Calculated properties

DFT-PBEsol gives AgCo3CuAl3 (P4mm, No. 99) a V/N of 12.8 Å³/atom.

PET-OMAD-S (machine-learned potential) gives La2WMoC3 (Cm, No. 8) a V/N of 16.2 Å³/atom.

DFT-r2SCAN predicts that Hf12IrPt3 (Fm-3, No. 202) has a V/N of 19.3 Å³/atom.

DFT-PBEsol predicts that ordered Mg0.5Cd0.5SnO3 (R3, No. 146) has a V/N of 12.1 Å³/atom.

N12 predicts that Ir4P3N5 (P1) has a V/N of 11.1 Å³/atom.

PET-OMat-S (machine-learned potential) gives Y3Ag2Al (P4/mmm, No. 123) a V/N of 24.0 Å³/atom.

DFT-PBEsol gives Sn6Se4S (C2, No. 5) a V/N of 25.6 Å³/atom.

DFT (LDA) gives CaPbGeO4 (Fdd2) a V/N of 14.2 Å³/atom.

MACE-MPA-0 (machine-learned potential) gives Ta3WC3 (R3m, No. 160) a V/N of 12.0 Å³/atom.

DFT-r2SCAN predicts that barium monoaluminate (P21/m, No. 11) has a V/N of 12.0 Å³/atom. Measurements on BaAl2O4 (P6322) find a volume of 14.82 Å³/atom (diffraction).

DFT-HSE06 predicts that Al3PAs2 (P63mc, No. 186) has a V/N of 22.1 Å³/atom.

PET-MAD-S 1.6 (machine-learned potential) gives VW7Mo4Pd4 (I4mm, No. 107) a V/N of 15.5 Å³/atom.